antiperovskite Sr$_3$PbO (space group Pm-3m, No. 221) was studied in rSCAN, where its volume per atom equals 27.7 Å3/atom. Experiment gives it a volume of 27.32 Å³/atom (diffraction).

Within MACE-MPA-0 (machine-learned potential), PbTiO$_3$ (space group R3m, No. 160) is found to have a volume per atom of 13.0 Å3/atom. In experiments on PbTiO3 (P4mm), the volume is 12.63 Å³/atom (diffraction).

A-type Y2O3 (space group P-3m1) was studied in PBEsol, where its volume per atom equals 13.2 Å3/atom. Experiment gives Y2O3 (Ia-3) a volume of 14.91 Å³/atom (diffraction).

2H-CuAlO$_2$ (-1.2% (0001) biaxial strain) was studied in rigid-ion Morse (force field), where its volume per atom equals 9.6 Å3/atom. In the lab, unstrained CuAlO2 (P63/mmc) shows a volume of 9.99 Å³/atom (diffraction).

PtPdMg$_2$ (space group C2/m, No. 12) was studied in PET-OMAD-S (machine-learned potential), where its volume per atom equals 15.9 Å3/atom.

ZnSiO$_3$ (space group Pnma, No. 62) was studied in rigid-ion Morse (force field), where its volume per atom equals 8.6 Å3/atom. Experiment gives ZnSiO3 (C2/c) a volume of 11.05 Å³/atom (diffraction).

Within optB86b-vdW, GeSSe (space group P3m1, No. 156) is found to have a volume per atom of 21.4 Å3/atom.

Within PBE, Y$_3$TiO$_6$ (space group Cm, No. 8) is found to have a volume per atom of 14.1 Å3/atom.

In2PAs (space group P3m1) (+2% biaxial strain in the (0001) plane) was studied in GFN1-xTB (tight binding), where its volume per atom equals 27.9 Å3/atom.

ZrSiO$_4$ (space group P2/c, No. 13) was studied in PBE, where its volume per atom equals 11.5 Å3/atom. As measured, ZrSiO4 (I41/amd) has a volume of 10.93 Å³/atom (diffraction).

Within PET-OMat-S (machine-learned potential), rock-salt NaF (-0.75% (111) biaxial strain) is found to have a volume per atom of 12.8 Å3/atom. Experiment gives unstrained NaF (Fm-3m) a volume of 12.49 Å³/atom (341 K, diffraction).

Within r2SCAN+rVV10, cubic perovskite SrTiO$_3$ (+2% axial strain in the [110] direction) is found to have a volume per atom of 12.0 Å3/atom. In the lab, unstrained SrTiO3 (Pm-3m) shows a volume of 11.91 Å³/atom (diffraction).